CuPt-ordered InGaP2 in R3m, (11-20) surface, 7.9 Å film | DFT-LDA | ionization potential (IP): 5.24 eV
4H-SiC in P63mc, (10-10) surface, 10.7 Å film, hydrogen-capped | DFT (PBE) | ionization potential (IP): 4.99 eV
(11-20)-oriented trigonal Al3NPAs surface in P3m1, trigonal, 7.3 Å thick film | DFT (PBE) | ionization potential (IP): 5.37 eV
(11-20)-oriented rhombohedral GaAlNP surface in R3m, rhombohedral, 7.1 Å thick film | PBE+D3(BJ) | ionization potential (IP): 5.40 eV
(010)-oriented orthorhombic InI surface in Cmcm, orthorhombic, 12.5 Å thick film | DFT (PBEsol) | ionization potential (IP): 4.56 eV
(001)-oriented trirutile-type MgTa2O6 surface, 13.8 Å thick film | HSE06@PBE | ionization potential (IP): 8.72 eV
(0001)-oriented α-quartz-type BeF2 surface, 12.2 Å thick film | PW91 | ionization potential (IP): 9.74 eV
(010)-oriented monoclinic LaTaO4 surface in P2/c, monoclinic, 17.0 Å thick film | HSE06@PBE | ionization potential (IP): 7.89 eV
(11-20)-oriented rhombohedral La2ScAlO6 surface in R-3, rhombohedral, 11.1 Å thick film | DFT (PBE) | ionization potential (IP): 5.92 eV
Sn3PbO4, isolated sheet | DFT (PBEsol) (remark: doubtful) | ionization potential (IP): 5.47 eV
sphalerite (ZnS), (110) slab, 9.6 Å thick film | MS2 | ionization potential (IP): 6.26 eV [observed: ionisation energy 7.5 eV ((110) face, photoemission)]
(100)-oriented orthorhombic ordered GaP0.5Sb0.5 surface in Pmn2_1, orthorhombic, 6.2 Å thick film | DFT (PBE) | ionization potential (IP): 5.21 eV